According to PBEsol, CuAlTe₂ in I4̄2d, no. 122 (under 1 GPa) has a lowest zone-center optical phonon frequency (negative if imaginary) of 55.13 cm⁻¹, an average κL at 300 K of 12.99 W/(m·K), a lattice thermal conductivity κ⊥ (normal to c) at 300 K of 13.13 W/(m·K), a lattice contribution to the c-axis thermal conductivity at 300 K of 12.71 W/(m·K) and an orientation-averaged phonon thermal conductivity at 300 K for isotopically pure material of 13.32 W/(m·K). When CuAlTe2 (I-42d) at ambient pressure is measured, the thermal conductivity is 5.6 W/(m K) (300 K, less the electrons' part). When CuAlTe2 (chalcopyrite, I-42d) at ambient pressure is measured, the thermal conductivity is 0.032 W/(cm K).

At the PBEsol level, GaAl₆P₆As in R3m, no. 160 shows a mean atomic volume of 20.7 A^3/atom.

According to r2SCAN, Ra₃BaO₄ in Cmmm, no. 65 (remark: without LO-TO splitting) has a highest Γ-point phonon frequency of 380 cm⁻¹.

At the PBEsol+D3 level, AsSI in P2₁/m, no. 11 shows a calculated direct band gap of 1.348 eV.

According to HSE06, GaAs in P4₂/mnm, no. 136 (+1.2% biaxial strain parallel to (001)) has a lowest zone-center optical phonon frequency (negative if imaginary) of 32.47 cm⁻¹.

At the rVV10 level, I4BrF3 in Imm2 shows an aggregate compressional wave velocity VP of 2.063 km/s, a polycrystalline shear wave velocity of 0.997 km/s and a θD^el of 107.7 K.

At the BLYP level, Cd₃Pd in I4/mmm, no. 139 shows an average DOS within approximately ±0.2 eV of the Fermi level of 0.306 states/eV per atom and an avg. Fermi velocity vF of 10.41 10⁵ m/s.

According to rMS-RPBEl, Ba₂NiPt₂ in P3̄m1, no. 164 has a heat of formation of -0.43 eV atom⁻¹.

According to PET-MAD-S 1.6 (machine-learned potential), SrAu₂GaSn in I4̄m2, no. 119 has a mean atomic volume of 23.6 A^3/atom.

At the r2SCAN level, BeHg₂ZnS₄ in P3m1, no. 156 (remark: without LO-TO splitting) shows a highest Γ-point phonon frequency of 598 cm⁻¹.

At the r2SCAN+D3(BJ) level, BiTeS₂ in C2, no. 5 shows a hole eff. mass (directional harmonic avg.) of 0.584 m_0, a G_VRH of 8.39 GPa, a VRH Young's modulus of 22.08 GPa and a Poisson's ratio (Hill) of 0.315.

According to RPA@r2SCAN, TiNi₂Si₂ in I4/mmm, no. 139 has a heat of formation of -0.54 eV atom⁻¹.

At the r2SCAN level, BaGeAs₂O₈ in C2/m, no. 12 shows a lowest zone-center optical phonon frequency (negative if imaginary) of 66.09 cm⁻¹, a direction-averaged optical dielectric constant of 3.114 and an orientationally averaged refractive index in the long-wavelength limit of 1.764.

According to LDA, LaZn in Pm-3m has an average DOS within approximately ±0.2 eV of the Fermi level of 0.986 states/eV per atom, an avg. Fermi velocity vF of 4.482 10⁵ m/s, a G_VRH of 26.92 GPa, a VRH Young's modulus of 69.95 GPa, a C11 of 77.24 GPa and a C12 of 48.37 GPa.

According to optB88-vdW, CaLiScIn in F4̄3m, no. 216 has a mean atomic volume of 24.7 A^3/atom.

According to GAM, Be₂STe in I4̄2d, no. 122 has a lowest zone-center optical phonon frequency (negative if imaginary) of 122.4 cm⁻¹, a direction-averaged optical dielectric constant of 6.497, an orientationally averaged refractive index in the long-wavelength limit of 2.549 and a signed birefringence (nε − nω) of 0.008.

At the LDA+U level, MgCaO2 in R-3m shows an εs of 12.6.

At the LAK level, BaPdO₃ in P6₃/mmc, no. 194 shows a heat of formation of -1.72 eV atom⁻¹.

According to r2SCAN+rVV10, HfNbRu₂N₄ in P3m1, no. 156 has a mean atomic volume of 12.2 A^3/atom.

At the PET-OMat-S+D3(BJ) (machine-learned potential) level, B7NAs6 in R3 shows a mean atomic volume of 12.2 A^3/atom.

At the evGW0@r2SCAN level, ZrSn₂S₃Se₃ in P3m1, no. 156 (+1.5% uniaxial strain parallel to [112̄0]) shows a calculated VBM–CBM gap of 1.41 eV.

According to LDA, BeHgS₂ in P4̄m2, no. 115 has a heat of formation of -0.67 eV atom⁻¹.

At the PBEsol level, Ga2AlPAs2 in I-4m2 (-0.8% biaxial strain in the (001) plane) shows a lowest zone-center optical phonon frequency (negative if imaginary) of 75.53 cm⁻¹, an average κL at 300 K of 36.21 W/(m·K), a lattice thermal conductivity κ⊥ (normal to c) at 300 K of 39.74 W/(m·K) and an orientation-averaged phonon thermal conductivity at 300 K for isotopically pure material of 37.02 W/(m·K).

According to r2SCAN, LuInTa₂O₈ in Cm, no. 8 has an εs of 15.9.

According to MACE-MPA-0 (machine-learned potential), V2MoCr in Fm-3m has a mean atomic volume of 13.5 A^3/atom.

At the PET-OMAD-S (machine-learned potential) level, CuSbTe in Pnma, no. 62 (remark: without LO-TO splitting) shows a highest Γ-point phonon frequency of 200 cm⁻¹.

According to HSE06, CdHg4SeS2Te2 in Cm has a heat of formation of -0.33 eV atom⁻¹.

According to CHGNet 0.3.0 (machine-learned potential), LaYRu₂Co₂B₄ in C222, no. 21 (remark: without LO-TO splitting) has a highest Γ-point phonon frequency of 481 cm⁻¹.

At the LDA level, 1T-SnS₂ (+1.5% shear deformation between [11̄00] and [0001]) shows a calculated direct band gap of 1.603 eV. When unstrained SnS2 (CdI2 type (C6), P-3m1) is measured, the smallest direct gap is 2.88 eV (direct transition, optical absorption).

At the PBEsol level, SrLa2Se2F4 in I4/mmm shows a hole eff. mass (directional harmonic avg.) of 0.529 m_0, a G_VRH of 43.47 GPa, a VRH Young's modulus of 111.5 GPa, a C11 of 144.3 GPa and a C12 of 56.70 GPa.

According to HSE12s, InN in F4̄3m, no. 216 (-1.5% biaxial strain parallel to (110)) has a calculated direct band gap of 0.722 eV, an E_strained − E_unstrained of 6.952 meV/atom and an average in-plane stress (σxx + σyy)/2 (tensile > 0) of -4.509 GPa. In the lab, unstrained InN (zincblende, F-43m) shows a band gap of 0.61 eV (direct).

According to r2SCAN, In₂Al₄N₅As in Cm, no. 8 has a heat of formation of -0.82 eV atom⁻¹.